In the lab, Cs2AgSbCl6 (Fm-3m) shows a volume of 30.32 Å³/atom (213 K, diffraction). cubic cesium silver antimony chloride was studied in PBEsol, where its V/N equals 29.6 Å3/atom. As measured, Ba5In4Te4S7 (Imm2) has a volume of 31.43 Å³/atom (293 K, diffraction). Ba₅In₄Te₄S₇ (Imm2, orthorhombic) was studied in r2SCANh, where its V/N equals 32.2 Å3/atom. Measurements on Cu2MgSiS4 (Pmn21) find a volume of 18.83 Å³/atom (293 K, diffraction). Within PBEsol, wurtzite-stannite Cu₂MgSiS₄ is found to have a V/N of 18.3 Å3/atom. In experiments on WO3 (P21/c), the volume is 13.24 Å³/atom (diffraction). Within PBE, gamma-tungsten(VI) oxide is found to have a V/N of 14.3 Å3/atom. Measurements on AgInO2 (R-3m) find a volume of 14.63 Å³/atom (diffraction). Within r2SCAN+D3, delafossite silver indium oxide (R-3m, rhombohedral) is found to have a V/N of 14.6 Å3/atom. C15 LuFe₂ (Fd-3m, cubic) was studied in vdW-DF3-opt2, where its V/N equals 14.6 Å3/atom. Experimentally, K2ZnSn2Se6 (P4/ncc) has a volume of 29.55 Å³/atom (293 K, diffraction). Within r2SCAN, K₂ZnSn₂Se₆ (P4/ncc, tetragonal) is found to have a V/N of 30.8 Å3/atom. WAl4 (Cm) was studied in PBE, where its V/N equals 16.2 Å3/atom.